Simulation summary

Calculations on Ba2RuTaO6 (space group P4/mmm) (+3.6% biaxial strain in the (001) plane) with LDA yield a net magnetic moment of 0.12 μB per atom.
Calculations on Ga₄AsPSb₂ (space group #115) (+3.38% shear strain between [110] and [001]) with PBE yield a calculated band gap of 0.00 eV.
With CHGNet 0.3.0 (machine-learned potential), we obtain for theta-CuGa₂ (space group #123) (+1.5% uniaxial strain along [110]) a volume of 16.3 Å³ per atom. As measured, unstrained CuGa2 (P4/mmm) has a volume of 15.59 Å³/atom (diffraction).
Calculations on Al₃PAs₂ (space group #156) (-1.2% biaxial strain in the (0001) plane) with PBEsol yield an energy relative to the unstrained cell of 3.487 meV/atom and a mean in-plane stress, positive in tension of -2.083 GPa.
With PBE, we obtain for TiCo₂Hg intermetallic (space group #225) (on the lattice of TiCo2Sn) (remark: doubtful) a density of states within about 0.2 eV of the Fermi level of 0.420 states/eV per atom.
With LAK, we obtain for GePb₃C₃Sn (space group #25) (-1.5% uniaxial strain along [100]) a calculated band gap of 0.00 eV.
With vdW-DF-C09, we obtain for Ti₃Mo₃C₂P₄ (space group #164) a density of states within about 0.4 eV of the Fermi level of 0.431 states/eV per atom.
With r2SCAN, we obtain for monoclinic NaNiO₂ (-3.6% biaxial strain in the (001) plane) a longest distance from O to its first shell of neighbours of 1.878 Å and a strain normal to the (001) plane of 2.420 %.